Simulation summary

With optB86b-vdW, we obtain for tetragonal Ti-W-In compound Ti2WIn (P4/mmm) (uniaxial [110] strain of +3%) a volume per atom of 17 A^3/atom. With PET-MAD-S 1.6 (machine-learned potential), we obtain for orthorhombic Ag2HgGeSe2Te2 (Fmm2) (uniaxial [100] strain of +3%) a volume per atom of 30 A^3/atom. With HSE06, we obtain for C49 TiSi2 (Cmcm) (+1.5% uniaxial strain along [001]) a volume per atom of 14 A^3/atom. Experiment gives unstrained TiSi2 (Fddd) a volume of 14.14 Å³/atom (diffraction). With PET-OMat-S (machine-learned potential), we obtain for rhombohedral CoPdGe2Si2 (R-3m) a volume per atom of 16 A^3/atom. Calculations on trigonal Li3CuAg2At6 (P31m) with PBEsol yield a volume per atom of 34 A^3/atom. With r2SCAN, we obtain for monoclinic GaAlSSe2 (Cc) (ε_biax = -1.5% in the (001) plane) a volume per atom of 24 A^3/atom. With LDA, we obtain for monoclinic Ca-Ag compound CaAg2 (C2/m) a volume per atom of 21 A^3/atom. As measured, CaAg2 (Imma) has a volume of 23.05 Å³/atom (diffraction). Calculations on tetragonal Hf-Zr-Ru compound HfZr2Ru3 (P4/mmm) with OFR2 yield a volume per atom of 17 A^3/atom.